Calculated properties

Sr<sub>2</sub>TiPbO<sub>6</sub> (Amm2) by PBEsol+U => calculated min. direct gap 1.794 eV
CaAg (Cmcm) by r²SCAN => mean atomic volume 26.9 A^3/atom; vs observed: volume 27.22 Å³/atom (diffraction)